We ran r2SCAN on α-Al2O3 (R-3c) and found that its formation energy is -3.31 eV per atom. In experiments on it, the formation enthalpy is -1678.5 kJ/mol, or -3.4793 eV/atom (rhombohedral, 298 K).
When Nb7IrGa24 (P4/mmm) is calculated with r2SCAN, the bulk modulus is 135 GPa.
When MoGe2 (Pnma) is calculated with PBEsol, the formation energy is -0.25 eV per atom.
When Sn5SbTe4 (I4/mmm) is calculated with r2SCAN+rVV10, the magnetic moment is 0.00 μB per atom.
When dilute-limit Os incorporation in Hf6C (P-31m) is calculated with r2SCAN, the heat of solution of Os is 0.72 eV, the heat of solution of Os at saturation is 2.26 eV and the change of volume by one atom of Os is -11.3 Å³.
We ran r2SCAN on Mg3CuGa3 (Imm2) and found that its density is 4.62 g/cm³, its energy above competing phases is 42 meV/atom, its cohesive energy is 2.66 eV/atom and its states at Fermi level is 0.25 per eV per atom.
We ran an optimally tuned hybrid (PBE-based, with a spin-orbit correction) on HgReO4 (P2_1/c) and found that its calculated excess of the least direct gap over the band gap, by the optimally tuned hybrid is 0.00 eV.
We ran r2SCAN on the CrHf15O32 (2-10) surface (P1) (remark: may be polar) and found that its surface energy is 1.51 J/m².
We ran r2SCAN on Pd5Ga2 (Pnma) and found that its density is 10.86 g/cm³, its energy above competing phases is 1 meV/atom, its cohesive energy is 4.31 eV/atom and its states at Fermi level is 0.25 per eV per atom.
We ran r2SCAN+rVV10 on the NiCrTe2 (100) surface (P2_1/c) and found that its work function is 4.61 eV.
We ran r2SCAN on CeAgSb2 (P4/nmm) and found that its formation energy is -0.79 eV per atom.
When a dilute B solute in Ga2Hf5N3 (R-3m) is calculated with PBEsol, the heat of solution of B on N's site is -0.92 eV, the heat of solution of B on N's site at saturation is 0.37 eV and the change of volume by one atom of B on N's site is 5.7 Å³.
When InGa2AlO6 (C2/c) is calculated with r2SCAN, the density is 5.69 g/cm³, the energy above competing phases is 38 meV/atom and the cohesive energy is 5.17 eV/atom.
We ran r2SCAN on Pr2Rh5B4 (Fmmm) and found that its shear modulus is 94 GPa and its Young's modulus is 241 GPa.
We ran r2SCAN on the Au2Ge (110) surface (Cmmm) and found that its work function is 4.83 eV.
We ran band alignment (HSE06, as a correction to r2SCAN+rVV10) on the CuAlTeSe (010) surface (Cc) (atoms: as cut, against: CdTe) and found that its barrier for electrons from CdTe by HSE06 is 1.13 eV, its barrier for holes from CdTe by HSE06 is -0.49 eV and its limiting barrier from CdTe by HSE06 is -0.49 eV.
We ran the study of a defect (r2SCAN+rVV10, along one configuration coordinate) on the point defect Tl(Cd) in Cd2TeSe (P-4m2) and found that its width of the defect's emission band at half its height, at 300 K is 0.34 eV and its defect's Huang-Rhys factor is 26.1.
When LiCeCu2As2 (P-3m1) is calculated with r2SCAN, the density is 6.79 g/cm³, the energy above competing phases is -23 meV/atom, the cohesive energy is 4.01 eV/atom and the states at Fermi level is 0.08 per eV per atom.
We ran HSE06 on MgTi2O2(PO4)2 (P2_1/c) and found that its calculated least direct gap is 5.20 eV. When it is measured, the band gap is 3.37 eV (powder, diffuse reflectance).
We ran r2SCAN+rVV10 on the hexagonal Gd2O2S (01-11) surface and found that its ionization energy is 5.34 eV.
When K2MgZnF6 (P4/mmm) is calculated with r2SCAN+rVV10, the density-of-states mass of the electrons is 0.54 mₑ, the density-of-states mass of the holes is 3.69 mₑ, the electrons' least distance to the next band, among the states near their edge is 3.56 eV, the electron mass in the lightest direction is 0.53 mₑ, the electron mass in the heaviest direction is 0.57 mₑ and the distance from the electrons' edge to the other spin's is 0.00 eV.
When Gd2W4O15 (P2_1/c) is calculated with BEEF-vdW, the volume is 17.4 Å³ per atom.
We ran HSE06 on Ba3IrO5 (Immm) and found that its calculated least direct gap is 1.33 eV.
When Ga2TeSe2 (I4_1md) is calculated with G0W0 with spin-orbit coupling, the calculated band gap is 2.82 eV.